PBEsol gives ordered Hf₀.₅Zr₀.₅GeO₄ [Pm] (remark: doubtful) a volume per atom of 18 Å^3/atom.
rSCAN predicts that a slab cut parallel to the (010) plane of PbTe (thickness: approx. 8 Å) has an electron affinity χ of 3.9 eV.
PBE predicts that WTiO₄(001) surface [P2/c] (slab thickness = 9.8 Å) has a surface energy of 0.7 J/m².
rev-vdW-DF2 gives MnPtS₄ [P2/m] a unit-cell parameter a of 5.111 angstrom, a b of 3.471 angstrom, a cell length c of 6.013 angstrom, a volumetric mass density of 5.887 g/cm³, an average distance from each atom to its closest neighbor of 2.349 angstrom and a cell angle beta (conventional cell) of 90.03 °.
PBE+D4 predicts that ordered HgSe₀.₅Te₀.₅(010) surface [Pmc2₁] (slab thickness = 7.7 Å) has an electron affinity χ of 4.4 eV.
WC gives VB₂ [Cmmm] a DOS near EF (about ±0.4 eV) of 0.385 states/eV per atom.
RPBE predicts that substitutional Ga on the Sn site (next to 4 S and 2 Se) in ordered SnS₁.₅Se₀.₅ [Ima2] (1-in-8 replacement) (remark: doubtful) has a net spin magnetisation per cell of 0.001 μ_B and a highest spin magnetic moment among all atomic sites of 0.000 μ_B.
In the lab, AlN (P63mc) shows a volume of 10.43 Å³/atom (diffraction). r²SCAN gives AlN [F-43m] a volume per atom of 10 Å^3/atom.